{"compound": "AlBNP", "space_group": "P-6m2", "system": "+2% uniaxial strain along [11-20]", "method": "PBE+D3", "remark": "doubtful: the gap is so narrow that the bands may be crossed or inverted", "theoretical lowest direct bandgap [eV]": 0.470}
{"compound": "alpha-MnS", "space_group": "Fm3̄m", "method": "rev-vdW-DF2", "remark": "not the ground state", "near-Fermi-level density of states (DOS, window half-width ≈ 0.2 eV) [states/eV per atom]": 0.620, "avg. Fermi velocity vF [10⁵ m/s]": 5.467, "near-EF spin polarization [%]": -19.05, "largest atomic spin magnetic moment [Bohr magnetons]": 3.920, "experimental value": "ordered moment = 5 μB (α, for Mn, low temperature, neutron diffraction)"}
{"compound": "YGaAlN₃", "space_group": "P3m1", "method": "PET-OMat-S (machine-learned potential)", "lowest optical-branch frequency at the BZ center (negative for an imaginary mode) [cm⁻¹]": 80.71}
{"compound": "CaF2-type PtGa₂", "method": "GGA-PBEsol", "near-Fermi-level density of states (DOS, window half-width ≈ 0.2 eV) [states/eV per atom]": 0.375, "avg. Fermi velocity vF [10⁵ m/s]": 10.72, "VRH shear modulus G [GPa]": 24.02, "E_Hill [GPa]": 67.93, "stiffness matrix element C11 [GPa]": 155.1, "stiffness matrix element C12 [GPa]": 120.8}
{"compound": "Ba₃PbNb₂O₉", "space_group": "P6₃/mmc", "system": "(0001) biaxial strain, ε∥ = +1%, ε⊥ = 0", "method": "GGA-PBEsol", "E(ε) − E(0) [meV atom⁻¹]": 1.967, "half-trace of the in-plane stress tensor (compression negative) [GPa]": 2.068}
{"compound": "Sb2Ge3O9", "system": "sheet, +1.5% uniaxial strain in its plane, at right angles to a shortest lattice vector", "method": "r²SCAN", "E(ε) − E(0) [meV atom⁻¹]": 0.343, "2D uniaxial stress σ (positive in tension) [N/m]": 0.318}
{"compound": "WZ AlAs", "system": "keeping the GaAs lattice", "method": "GFN1-xTB (tight binding)", "remark": "without LO-TO splitting", "highest optical phonon frequency at Γ [cm⁻¹]": 294, "experimental value": "unstrained AlAs (zinc blende, F-43m): highest zone-centre phonon = 363 cm⁻¹ (Raman)"}
{"compound": "Si₆Ge₅Sn", "space_group": "P3m1", "method": "SCAN", "remark": "doubtful: it includes the strain energy of another functional's geometry", "formation energy per atom [eV per atom]": 0.1}